At the DFT (r2SCAN) level, the (001) surface of Cu2ZrS3 (C2/m) (6.4 Å film) shows a surface energy σ of 0.4 J/m².

According to BEEF-vdW, the (110) surface of VCr2Mn3 (P4/mmm) (9.9 Å film) has an E_vac − EF of 4.9 eV.

At the hybrid DFT (HSE06) level, the tetragonal Mo2Nb (110) surface (I4/mmm) (11.2 Å film) (remark: doubtful) shows a density of states N(E) averaged over approximately EF ± 0.2 eV of 0.563 states/eV per atom.

According to DFT (r2SCAN), the triclinic ThCs2H2S4 (110) surface (P-1) (13.1 Å film) has a surface energy σ of 0.4 J/m².

At the N12 level, a neutral In vacancy defect (site 3 of 3) in tetragonal In8RhCa2 (P4/mmm) (33-atom cell, from the pure elements) (remark: doubtful: it includes the strain energy of another functional's geometry) shows a formation energy E_f of 1.5 eV.

At the HISS level, the rhombohedral Cr2Ti2C3N (11-20) surface (R-3m) (5.9 Å film) shows an E_vac − EF of 4.0 eV.

At the hybrid DFT (HSE06) level, the orthorhombic Ni2Pd4Ge2Si (010) surface (Amm2) (5.4 Å film) (remark: doubtful: it includes the strain energy of another functional's geometry) shows a surface energy σ of 1.7 J/m².

According to hybrid DFT (HSE06), the cubic InMgLi2 (110) surface (Fm-3m) (9.4 Å film) has an E_vac − EF of 3.6 eV.

According to MACE-MPA-0 (machine-learned potential), monoclinic Cu3LaP2 (C2/m) has a lowest zone-centre optic mode frequency (negative when imaginary) of 65.23 cm⁻¹.

According to HISS, the (001) surface of Ca6Pt5Au (Immm) (22.0 Å film) has an E_vac − EF of 2.9 eV.

At the DFT (r2SCAN) level, the monoclinic Nb2Ta2Ti (110) surface (C2/m) (13.0 Å film) shows an average nearest-neighbour interatomic distance of 2.731 Å, a distance between the top and bottom atomic planes of the slab of 11.91 Å and a separation of the closest pair of atoms of 2.652 Å.

According to rVV10, orthorhombic TaSe2 (tantalum diselenide) (Cmce) has a ΔHf of -0.7 eV per atom.

According to DFT (PBEsol), tetragonal Pd2BaGeAs (I4/mmm) has a bulk elastic modulus of 92 GPa.

According to DFT (r2SCAN), Cd-site In in monoclinic Zn3CdS2Se2 (Cm) (1 in 4) has a unit-cell edge length a of 13.37 Å, a b lattice parameter of 3.989 Å, a unit cell dimension c of 6.923 Å, an average distance from the dopant site to its 4 nearest neighbors of 2.639 Å and a relative change in volume per atom of 1.161 %.

According to DFT (r2SCAN), orthorhombic Ag2C2N2TeS (Pmn2_1) has an average volume per atom of 23 Å3/atom.

At the HISS level, a two-dimensional crystal of Bi2S2Se shows a calculated largest gap near EF of 1.912 eV and a calculated energy separation between the highest filled and lowest empty states of 1.912 eV.

According to PET-OMat-S (machine-learned potential), Ge substituting for Sb in Ga2SbS4 (I4/m) (1 in 4) has a substitution energy of 0.2 eV.

As measured, undoped SnC2N2S2 (P-1) has an optical gap of 3.37 eV (powder, diffuse reflectance). According to DD-RSH-CAM, S-site As (site 1 of 2) in triclinic SnC2N2S2 (P-1) (1 in 8) (remark: doubtful) has a calculated largest gap near EF of 1.671 eV.

At the AM05 level, monoclinic Ag2Cd2Pt (Cm) (remark: doubtful: it includes the strain energy of another functional's geometry) shows a ΔHf of -0.1 eV per atom.

According to DFT (LDA), a neutral Pt vacancy defect (4-fold site) in tetragonal PdPt3Ba2Ge4 (P-4m2) (30-atom cell) has a density of states N(E) averaged over approximately EF ± 0.4 eV of 0.549 states/eV per atom.

According to PET-OMAD-S (machine-learned potential), Cu-site Pd (site 2 of 2) in tetragonal InCu3 (I4/mmm) (1 in 24) has a substitution energy of -0.9 eV.

At the v2-sregTM level, the tetragonal Sn3In (100) surface (I4/mmm) (9.3 Å film) shows a density of states N(E) averaged over approximately EF ± 0.2 eV of 0.552 states/eV per atom.

According to DFT (PBEsol), a (001) slab of RuMgO4 (about 8 Å thick ({101} on the underlying tetragonal axes)) has an E_vac − EF of 5.5 eV.

At the GW (G₀W₀@r²SCAN) level, the (001) facet of orthorhombic NaHF2 (sodium bifluoride) (Pnnm) (8.6 Å film) (remark: doubtful) shows a calculated minimum direct energy gap of 11.75 eV.